DFT results

Cd2SnPbBi4 (I-4) was studied in PET-OMAD-S (machine-learned potential), where its cell volume per atom equals 38 Å³ per atom.

Within rVV10, Mg2Al2Te4Se (P-3m1) (-0.5% uniaxial strain along [1-100]) is found to have a cell volume per atom of 29 Å³ per atom.

Within PET-OMAD-S (machine-learned potential), Sc₄CS₃ (I4/mmm, #139) is found to have a cell volume per atom of 16 Å³ per atom.

Ca₃PbSe₄ (Pmmm, #47) was studied in PET-OMat-S (machine-learned potential), where its cell volume per atom equals 28 Å³ per atom.

Within r²SCAN+D3(BJ), ilmenite-type ZnSiO3 (R-3) (at 10 GPa) is found to have a cell volume per atom of 9 Å³ per atom. Experimentally, ZnSiO3 (C2/c) at ambient pressure has a volume of 11.05 Å³/atom (diffraction).

Ga2PAs (Pmc21) was studied in PBEsol+D3(BJ), where its cell volume per atom equals 21 Å³ per atom.

Within HISS, Be₂Si (Fm3̄m, #225) is found to have a cell volume per atom of 12 Å³ per atom.

Within r²SCAN+SOC, Zr₂AuC (R3̄m, #166) is found to have a cell volume per atom of 17 Å³ per atom.

Sc₂ZnAl₃ (R3̄m, #166) was studied in AM05, where its cell volume per atom equals 17 Å³ per atom.

Within PBEsol, Ag₃Cu₂ (Fmmm, #69) is found to have a cell volume per atom of 15 Å³ per atom.

Within PBEsol, A15 Cr₃Ge (-1% biaxial strain in the (001) plane) is found to have a cell volume per atom of 11 Å³ per atom.

Within r2SCAN, HgCdSe₂ (R3m, #160) is found to have a cell volume per atom of 29 Å³ per atom.

AlB₂P₃ (P3m1, #156) (+1.5% uniaxial strain along [0001]) was studied in PET-OMat-S (machine-learned potential), where its cell volume per atom equals 15 Å³ per atom.

RbLiCdS2 (I-4m2) was studied in r2SCAN, where its cell volume per atom equals 24 Å³ per atom.

Within r²SCAN+D3(BJ), Al₂SeSI₂ (P1̄, #2) is found to have a cell volume per atom of 31 Å³ per atom.

TiPd2Cu (I4/mmm) was studied in HSE06, where its cell volume per atom equals 14 Å³ per atom.

AlBP₂ (Pmn2₁, #31) (+0.75% uniaxial strain along [100]) was studied in PBEsol, where its cell volume per atom equals 16 Å³ per atom.

MgInAlSe2S2 (C2) was studied in PET-OMAD-S (machine-learned potential), where its cell volume per atom equals 25 Å³ per atom.

Within r2SCAN, Au2ZnGeS4 (I-4) is found to have a cell volume per atom of 21 Å³ per atom.

Within r2SCAN, AlVO₄ (F4̄3m, #216) is found to have a cell volume per atom of 21 Å³ per atom.

Within SevenNet-0 (machine-learned potential), MoCu₃ (Fm3̄m, #225) is found to have a cell volume per atom of 13 Å³ per atom.

Ba₂TiSnO₆ (Amm2, #38) was studied in HSE06, where its cell volume per atom equals 14 Å³ per atom.

Within CHGNet 0.3.0+D3(BJ) (machine-learned potential), ZnTe (F-43m) (-2.4% uniaxial strain along [110]) is found to have a cell volume per atom of 28 Å³ per atom. In the lab, unstrained ZnTe (F-43m) shows a volume of 28.08 Å³/atom (diffraction).

NaIBr₂ (C2/m, #12) was studied in AM05, where its cell volume per atom equals 40 Å³ per atom.

Within BEEF-vdW, Ag₃BiS₄ (I4̄2m, #121) is found to have a cell volume per atom of 26 Å³ per atom.

Within HSE06, TiRh₂Al (Fm3̄m, #225) is found to have a cell volume per atom of 14 Å³ per atom.

Within BEEF-vdW, Au₂AgPd₂Sn (P4̄m2, #115) is found to have a cell volume per atom of 22 Å³ per atom.

Within PBEsol, Mg₂AuAg (P4/mmm, #123) is found to have a cell volume per atom of 17 Å³ per atom.

InSbS3 (Cmc21) was studied in HSE06+D3(BJ), where its cell volume per atom equals 23 Å³ per atom.

SrMgZnSi₂ (I4̄m2, #119) was studied in PBEsol, where its cell volume per atom equals 20 Å³ per atom.

Within PET-MAD-S 1.6 (machine-learned potential), WO₂ (Fm3̄m, #225) (at 10 GPa) is found to have a cell volume per atom of 9 Å³ per atom. Experiment gives WO2 (P21/c) at ambient pressure a volume of 11.09 Å³/atom (diffraction).

YVO₄ (I4₁/amd, #141) was studied in PET-MAD-S 1.6 (machine-learned potential), where its cell volume per atom equals 13 Å³ per atom. In experiments on it, the volume is 13.28 Å³/atom (diffraction).